Computed values

According to GGA-PBEsol, Zr3VO8 (Pm-3m) (at 4 GPa) has a lattice constant a of 4.960 Å, a density of 6.158 g/cm³, a mean distance to the nearest neighbour of 2.115 Å, a shortest distance from V to its first shell of neighbours of 2.098 Å, a longest distance from V to its first shell of neighbours of 2.098 Å and a change in volume of -1.510 %. At the r²SCAN level, RuPt (#166) shows a lattice constant a of 2.736 Å, a lattice constant c of 13.35 Å, a density of 17.05 g/cm³, a mean distance to the nearest neighbour of 2.729 Å, a shortest distance from Pt to its first shell of neighbours of 2.729 Å and a longest distance from Pt to its first shell of neighbours of 2.736 Å. According to r²SCAN, W5Mo2N7 (#187) (-1% [0001] uniaxial strain) has a lattice constant a of 2.870 Å, a lattice constant c of 20.01 Å, a density of 14.06 g/cm³, a mean distance to the nearest neighbour of 2.168 Å, a shortest distance from N to its first shell of neighbours of 2.142 Å and a longest distance from N to its first shell of neighbours of 2.236 Å. At the GGA-PBEsol level, HfTiSi2 (#26) (-1% [010] uniaxial strain) shows a lattice constant a of 3.703 Å, a lattice constant b of 5.055 Å, a lattice constant c of 6.704 Å, a density of 7.477 g/cm³, a mean distance to the nearest neighbour of 2.515 Å and a shortest distance from Ti to its first shell of neighbours of 2.628 Å. At the GGA-PBEsol level, Cd2SSe (#156) (+1.5% (11-20) biaxial strain) shows a lattice constant a of 4.235 Å, a lattice constant c of 27.86 Å, a density of 5.237 g/cm³, a mean distance to the nearest neighbour of 2.564 Å, a shortest distance from Cd to its first shell of neighbours of 2.535 Å and a longest distance from Cd to its first shell of neighbours of 2.652 Å. According to r²SCAN, a sheet of W3S5Se (+1.5% uniaxial strain along a shortest lattice vector) has a lattice constant a of 3.253 Å, a lattice constant b of 16.58 Å, a mean distance to the nearest neighbour of 2.418 Å, a height between the outermost atoms of 3.284 Å, a shortest distance from S to its first shell of neighbours of 2.399 Å and a longest distance from S to its first shell of neighbours of 2.424 Å. According to GGA-PBE, BaSrZr2S6 (#187) (external pressure of 2 GPa) has a lattice constant a of 6.744 Å, a lattice constant c of 6.163 Å, a density of 4.103 g/cm³, a mean distance to the nearest neighbour of 2.712 Å, a shortest distance from S to its first shell of neighbours of 2.547 Å and a longest distance from S to its first shell of neighbours of 2.548 Å. At the GGA-PBEsol level, ScZnAlO4 (R3m) (+1% biaxial strain in the (0001) plane) shows a lattice constant a of 3.250 Å, a lattice constant c of 25.05 Å, a density of 4.375 g/cm³, a mean distance to the nearest neighbour of 1.928 Å, a shortest distance from Zn to its first shell of neighbours of 1.950 Å and a longest distance from Zn to its first shell of neighbours of 1.987 Å. At the LDA level, RuCoNiSi6 (P3m1) shows a lattice constant a of 3.795 Å, a lattice constant c of 9.459 Å, a density of 5.449 g/cm³ and a mean distance to the nearest neighbour of 2.298 Å. At the rev-vdW-DF2 level, PtPdSe2S2 (P21) (+3% uniaxial strain along [100]) shows a lattice constant a of 5.797 Å, a lattice constant c of 5.736 Å, a density of 6.898 g/cm³, a mean distance to the nearest neighbour of 2.313 Å, a shortest distance from Pd to its first shell of neighbours of 2.350 Å and a longest distance from Pd to its first shell of neighbours of 2.503 Å. As measured, LiAuF6 (R-3) has a = 4.995, c = 13.704 Å. At the GGA-PBEsol level, LiAuF6 (#148) (remark: doubtful) shows a lattice constant a of 5.071 Å. At the rev-vdW-DF2 level, Mn2PI (#156) shows a lattice constant a of 3.954 Å, a lattice constant c of 6.825 Å, a density of 4.812 g/cm³ and a mean distance to the nearest neighbour of 2.386 Å. At the GGA-PBE level, CaCrP (#109) shows a lattice constant a of 4.155 Å and a lattice constant c of 42.74 Å. According to GGA-PBEsol, TiVO4 (#7) (-3% (010) biaxial strain) has a lattice constant a of 5.252 Å, a lattice constant b of 4.716 Å, a lattice constant c of 5.237 Å, a density of 4.605 g/cm³, a mean distance to the nearest neighbour of 1.889 Å and a shortest distance from Ti to its first shell of neighbours of 1.922 Å. At the GGA-PBE level, TiSi2C3 (P3m1) shows a lattice constant a of 3.165 Å, a lattice constant c of 15.73 Å, a density of 3.407 g/cm³, a mean distance to the nearest neighbour of 1.925 Å, a shortest distance from C to its first shell of neighbours of 1.870 Å and a longest distance from C to its first shell of neighbours of 2.094 Å. According to GGA-PBE, PtNiSi2 (#31) (+1.6% (100) biaxial strain) has a lattice constant a of 3.443 Å, a lattice constant b of 5.491 Å, a lattice constant c of 5.938 Å, a density of 9.170 g/cm³, a mean distance to the nearest neighbour of 2.374 Å and a shortest distance from Pt to its first shell of neighbours of 2.373 Å.